Calculated properties

Experimentally, unstrained GaInO3 (P63/mmc) has a volume of 11.42 Å³/atom (diffraction).
Task: estimate the DFT-PBEsol result for GaInO3 in P61 (uniaxial [0001] strain of -2%).
Answer: atomic volume 16 A^3/atom

Task: estimate the DFT-r2SCAN result for Fe2Co3 in R-3m.
Answer: formation enthalpy -0.2 eV atom⁻¹

Task: estimate the DFT-r2SCAN result for TiZrPb2O6 in Fm-3m (remark: doubtful).
Answer: me* 0.78 m₀

Q: What does DFT-r2SCAN give for YCaB2O6 in R-3?
A: The lattice parameter a is 5.018 angstrom, the cell length c is 16.95 angstrom, the ρ_calc is 3.323 g/cm3 and the mean nearest-neighbor separation is 1.561 angstrom.

Measurements on CrB2 (P6/mmm) find an ordered moment of 0.5 μB (for Cr, in a cycloidal order, by neutron scattering, on a very thin sample).
Task: estimate the MGGAC result for CrB2 in Cmmm (FM configuration).
Answer: highest spin moment of any atom 2.111 μB

Task: estimate the WC result for HgPb2Te2Cl2 in C2/m (remark: doubtful).
Answer: me* 0.32 m₀

Task: estimate the SCAN result for Ir2YB2 in Fddd (remark: doubtful: it includes the strain energy of another functional's geometry).
Answer: formation enthalpy -0.9 eV atom⁻¹

Task: estimate the OFR2 result for Nb2PdSe6 in C2/m ((100) plane strained biaxially by +0.75%).
Answer: N(E) within ~0.2 eV of EF 0.553 states/eV per atom

Task: estimate the DFT-r2SCAN result for Ni4TiZrHfAs3P in Pm ((001) plane strained biaxially by +1%) (remark: doubtful: the average over energy may be far from the value at the Fermi level itself, and can even change the other way).
Answer: N(E) within ~0.4 eV of EF 0.374 states/eV per atom

Q: What does SevenNet-0 (machine-learned potential) give for BiAuS2 in R-3m?
A: The lowest zone-centre optic mode frequency (negative when imaginary) is -53.82 cm-1.

Q: What does DFT-HSE06 give for Pt5Y2Si2 in P4/mmm (remark: doubtful)?
A: The N(E) within ~0.2 eV of EF is 0.289 states/eV per atom.

Q: What does MS-PBEl give for Hg2Mg2Sr in I4/mmm?
A: The formation enthalpy is -0.5 eV atom⁻¹.